Calculated properties

trigonal In<sub>4</sub>Ga<sub>4</sub>Sb<sub>3</sub>As<sub>5</sub> (No. 156) by MACE-MPA-0 (machine-learned potential) -> bulk modulus K 49 GPa
trigonal SrBa<sub>2</sub>F<sub>6</sub> (No. 164) by optB88-vdW -> average electron effective mass 0.48 mₑ
Fe2Pt3Pd3 (P4mm), -2.25% biaxial strain in the (001) plane by PBEsol -> net magnetic moment μ 1.06 Bohr magnetons per atom
rhombohedral Bi<sub>2</sub>FeAlO<sub>6</sub> (No. 146), (0001) biaxial strain, ε = +1.5% by PBE -> highest spin moment of any atom 3.952 Bohr magnetons, total energy per atom referenced to zero strain 4.880 meV atom⁻¹, mean biaxial stress (tension positive) 4.477 GPa
CdCl2-type CdBr<sub>2</sub> (No. 166) by optB88-vdW -> G<sub>H</sub> 9.84 GPa, isotropic Young's modulus in the Voigt–Reuss–Hill (VRH) scheme 25.66 GPa, elastic stiffness constant C<sub>11</sub> 48.60 GPa, elastic stiffness constant C<sub>12</sub> 19.12 GPa, elastic stiffness constant C<sub>13</sub> 11.47 GPa
Sr2MgB2O6 (C2/m), +1.5% biaxial strain in the (010) plane by PBE (remark: doubtful) -> directional harmonic mean hole mass ⟨1/m<sub>h</sub>*⟩⁻¹ 2.342 mₑ
orthorhombic AlB<sub>3</sub>N<sub>3</sub>P (No. 25), under 1.5 GPa pressure by GW (G₀W₀@PBEsol) -> calculated direct band gap 2.210 eV
tetragonal ordered InSb<sub>0.5</sub>As<sub>0.5</sub> (No. 115), uniaxial strain ∥ [001]: +1.5% by PBE -> minimum optical phonon frequency ω<sub>min</sub> at the Γ point (imaginary modes negative) 35.47 cm^-1
rutile SnO<sub>2</sub> (No. 136) by PBEsol -> G<sub>H</sub> 89.43 GPa, isotropic Young's modulus in the Voigt–Reuss–Hill (VRH) scheme 232.5 GPa, elastic stiffness constant C<sub>11</sub> 233.1 GPa, elastic stiffness constant C<sub>12</sub> 164.2 GPa, elastic stiffness constant C<sub>13</sub> 144.7 GPa; vs observed: shear modulus = 101 GPa (single crystal, Voigt-Reuss-Hill average of ultrasonic elastic constants), Young's modulus = 263 GPa (298 K), C11 = 262 GPa (single crystal, ultrasonic pulse superposition), C12 = 177 GPa (single crystal, ultrasonic pulse superposition), C13 = 156 GPa (single crystal, ultrasonic pulse superposition)
tetragonal ordered Ge<sub>0.5</sub>Si<sub>2.5</sub>N<sub>4</sub> (No. 82), uniaxial strain ∥ [110]: -1% by PET-MAD-S 1.6 (machine-learned potential) -> total energy per atom referenced to zero strain 1.132 meV atom⁻¹, uniaxial stress (+ tensile, − compressive) -3.771 GPa
monoclinic Sr<sub>2</sub>PbSnO<sub>6</sub> (No. 12) by PBEsol (remark: doubtful: it includes the strain energy of another functional's geometry) -> E<sub>form</sub> -2.05 eV/atom
orthorhombic FeCo<sub>3</sub> (No. 25), +1% biaxial strain parallel to (001), zero out-of-plane strain by EAM (force field) -> total energy per atom referenced to zero strain 2.706 meV atom⁻¹, mean biaxial stress (tension positive) 3.764 GPa
Janus SnSSe (No. 156) by PBE+D3(BJ) -> volume 23.9 Å³ per atom
hexagonal CsBa<sub>2</sub>PCl<sub>2</sub> (No. 187) by SevenNet-l3i5 (machine-learned potential) -> bulk modulus K 21 GPa
CaBi2 (Cmcm) by WC (remark: doubtful: it includes the strain energy of another functional's geometry) -> E<sub>form</sub> -0.59 eV/atom
Cd3ZnTe4 (P3m1) by PET-OMAD-S (machine-learned potential) (remark: without LO-TO splitting) -> maximum zone-center phonon frequency (no LO-TO splitting) 181 cm^-1
CaSn2Sb2 (P-3m1) by PBEsol -> volume 30.9 Å³ per atom
HfSi4C5 (R3m) by PET-OMat-S (machine-learned potential) -> E<sub>form</sub> -0.13 eV/atom
monoclinic ZrNbSi<sub>2</sub> (No. 6) by PBE (remark: doubtful: it includes the strain energy of another functional's geometry) -> E<sub>form</sub> -0.74 eV/atom
monoclinic PtNi<sub>3</sub>SiGe<sub>3</sub> (No. 6) by MACE-MPA-0 (machine-learned potential) -> volume 14.1 Å³ per atom
tetragonal CuS (No. 131), uniaxial strain ∥ [110]: +3% by PBEsol -> density of states within about 0.2 eV of the Fermi energy 0.376 states/eV per atom, average band velocity magnitude at E<sub>F</sub> 6.483 10⁵ m/s, total energy per atom referenced to zero strain 0.132 meV atom⁻¹, uniaxial stress (+ tensile, − compressive) 0.102 GPa
ferroelectric LiTaO3 (R3c), +1.5% uniaxial strain along [11-20] by PBE -> mean ε<sub>trans</sub> -0.277 %
monoclinic NiFe (No. 12), uniaxial strain ∥ [001]: +1.6% by PBE -> unit-cell edge length a 8.298 Å, b-axis length 2.505 Å, unit-cell edge length c 4.463 Å, mass per unit volume 8.323 g/cm3, mean nearest-neighbour distance 2.456 Å, d<sub>min</sub>(Ni–first shell) 2.456 Å; vs observed: unstrained NiFe (tetrataenite, P4/mmm): density = 8.28 g/cm³
Ni4GeSi3 (Pm), -2.4% biaxial strain in the (001) plane by PET-OMat-S (machine-learned potential) -> volume 12.2 Å³ per atom
trigonal ScInGa<sub>2</sub>O<sub>6</sub> (No. 164), (0001) biaxial strain, ε = -2% by PET-MAD-S 1.6 (machine-learned potential) -> total energy per atom referenced to zero strain 9.727 meV atom⁻¹, mean biaxial stress (tension positive) -7.194 GPa
orthorhombic ordered W<sub>0.25</sub>Mo<sub>0.75</sub>S<sub>2</sub> (No. 25) by GFN1-xTB (tight binding) (remark: doubtful: it relaxed to a cell whose proportions differ from the given one's by over 8%) -> volume 17.6 Å³ per atom
rhombohedral ordered In<sub>0.4</sub>Ga<sub>0.6</sub>N (No. 160) by PBEsol -> unit-cell edge length a 3.313 Å, unit-cell edge length c 40.97 Å, mass per unit volume 6.508 g/cm3, mean nearest-neighbour distance 1.991 Å, d<sub>min</sub>(In–first shell) 2.095 Å, d<sub>max</sub> from In to its first coordination shell 2.169 Å
ScB7P8 (Imm2) by PBE+D3(BJ) -> mass per unit volume 2.688 g/cm3, mean nearest-neighbour distance 1.939 Å, unit-cell edge length a 3.285 Å, b-axis length 23.07 Å, unit-cell edge length c 6.007 Å, mean distance between the scandium site and the 3 closest atoms 2.224 Å
orthorhombic FePtNi<sub>6</sub> (No. 63) by r2SCAN (remark: doubtful: it includes the strain energy of another functional's geometry) -> E<sub>form</sub> -0.09 eV/atom
tetragonal BaC2 (I4/mmm) by GW (G₀W₀@PBE) -> calculated band gap 3.45 eV
Cu2PI (R-3m) by PET-OMat-S (machine-learned potential) -> volume 18.3 Å³ per atom
α-quartz SiO<sub>2</sub>, uniaxial strain ∥ [0001]: +3% by PBE -> ε(0) 4.6; vs observed: unstrained SiO2 (quartz, P3121): static permittivity = 4.58